First-principles data

1. trigonal ZrTiS$_2$Se$_2$ (No. 156), ε$_{biax}$ = -2% in the (0001) plane: PBE+D3(BJ) cell volume per atom 20.5 Å³/atom
2. rhombohedral WS$_2$, uniaxially strained by -1.6% along [11-20]: optB88-vdW cell volume per atom 18.3 Å³/atom [experimental value: unstrained WS2 (R3m): volume 17.74 Å³/atom (diffraction)]
3. orthorhombic NbW$_2$MoSi$_8$ (No. 65), ε$_{biax}$ = -1.5% in the (100) plane: r2SCAN cell volume per atom 13.3 Å³/atom
4. cubic SrTiO3 (Pm-3m), +1.5% biaxial strain in the (001) plane: PBEsol cell volume per atom 12.0 Å³/atom [experimental value: unstrained SrTiO3 (Pm-3m): volume 11.85 Å³/atom (diffraction)]
5. orthorhombic In$_3$GaSe$_4$ (No. 65), uniaxially strained by +3% along [001]: r2SCAN cell volume per atom 24.6 Å³/atom
6. tetragonal Ta$_2$VC$_3$ (No. 139), ε$_{biax}$ = +1.5% in the (001) plane: r2SCAN cell volume per atom 10.8 Å³/atom
7. SnSi2O6 (C222): MACE-MPA-0 (machine-learned potential) cell volume per atom 16.5 Å³/atom
8. orthorhombic LiAlO$_2$ (No. 65): PBE cell volume per atom 10.7 Å³/atom [experimental value: LiAlO2 (P41212): volume 10.52 Å³/atom (diffraction)]